Calculations on ordered Ge0.5Si0.5C (space group P-4m2, #115) (ε_biax = -1% in the (100) plane) with HSE06@PBE yield a computed smallest direct gap of 2.558 eV. Calculations on Cd3S2Se (space group I-4m2, #119) with PBE0@PBE yield a computed smallest direct gap of 2.476 eV. Calculations on Al2AsSb (space group P-4m2) (at 2 GPa) with PBE0 yield a computed smallest direct gap of 1.970 eV. Calculations on AlN3Sc2 (space group P-3m1, #164) ((10-10)-plane biaxial strain: +3%, cell clamped out of plane) with PBE0 yield a computed smallest direct gap of 3.697 eV. With MS2, we obtain for 2H delafossite silver aluminate a computed smallest direct gap of 2.888 eV. Calculations on GaAlN2 (space group R3m) (-0.8% biaxial strain in the (0001) plane) with PBE0@PBE yield a computed smallest direct gap of 4.737 eV. With HSE06@PBE, we obtain for BaFBr (space group P4/nmm) (on the lattice of BaFCl) a computed smallest direct gap of 5.821 eV. Experiment gives unstrained BaFBr (P4/nmm) an optical gap of 7.6 eV (excitation spectrum threshold). With DFT-HSE06, we obtain for ordered Si0.5Ge0.5 (space group P3m1, #156) a computed smallest direct gap of 1.773 eV. With PW91, we obtain for ordered Mg0.5Zn0.5O (space group R-3m, #166) a computed smallest direct gap of 3.028 eV. When Mg0.5Zn0.5O (alloy, P63mc) is measured, the band gap is 4.5 eV (film). Calculations on quicklime (uniaxial strain ε = -1.5% along [001]) with DFT (LDA) yield a computed smallest direct gap of 3.808 eV. When unstrained CaO (Fm-3m) is measured, the smallest direct gap is 7.08 eV (assigned to Γ though others put the least direct gap at X, at an unstated temperature). Calculations on w-BN (space group P63mc) with WC yield a computed smallest direct gap of 8.293 eV. Measurements on BN (hexagonal (layered), P63/mmc) find a smallest direct gap of 6.42 eV (film, 300 K, photocurrent excitation spectroscopy). With PBE0, we obtain for AlBNAs (space group R3m) (+0.8% biaxial strain in the (10-10) plane) a computed smallest direct gap of 2.042 eV. With DFT-r2SCAN, we obtain for Al3AsP2 (space group I-4m2, #119) a computed smallest direct gap of 2.217 eV. Calculations on AlInN3Sc (space group P3m1, #156) (uniaxial strain ε = +2% along [0001]) with HSE03 yield a computed smallest direct gap of 3.157 eV. Calculations on lithium magnesium nitride (space group F-43m, #216) with GW (G0W0@PBE) yield a computed smallest direct gap of 3.662 eV. Experiment gives LiMgN (alloy, Fm-3m) a band gap of 3.2 eV (photoacoustic spectroscopy). With GW (G0W0@LDA), we obtain for B2NP (space group P-4m2, #115) a computed smallest direct gap of 1.609 eV.